Calculated properties

Task: estimate the PET-OMat-S (machine-learned potential) result for SnWO5 in Pmn21 (-3.6% uniaxial strain along [001]).
Answer: V/N 14.3 A^3/atom

Task: estimate the MACE-MPA-0 (machine-learned potential) result for the tantalum niobium carbide Ta3Nb2C5 in #12 (+2% (001) biaxial strain).
Answer: V/N 11.6 A^3/atom

Q: What does PET-OMat-S+D3(BJ) (machine-learned potential) give for the bismuth telluride Bi2Te3 in #166?
A: The V/N is 33.8 A^3/atom.
When it is measured, the volume is 33.95 Å³/atom (diffraction).

Q: What does DFT (r2SCAN) give for the cadmium zinc sulfide CdZnS2 in #160 (under uniaxial strain of -1.6% in the [0001] direction)?
A: The V/N is 22.3 A^3/atom.

Task: estimate the DFT-PBEsol result for the zirconium tantalum nitride ZrTaN2 in #166 (at p = 6 GPa).
Answer: V/N 10.9 A^3/atom

Q: What does DFT-PBEsol give for beta-HgS in #216?
A: The V/N is 25.5 A^3/atom.
As measured, it has a volume of 25.05 Å³/atom (diffraction).

Q: What does DFT-PBEsol give for 2H-ZnSe?
A: The V/N is 22.3 A^3/atom.
In experiments on it, the volume is 22.39 Å³/atom (diffraction).

Q: What does DFT-PBEsol give for TaVO5 in Pmc21 (remark: doubtful: it relaxed to a cell whose proportions differ from the given one's by over 8%)?
A: The V/N is 15.6 A^3/atom.
Experimentally, TaVO5 (Pnma) has a volume of 16.19 Å³/atom (diffraction).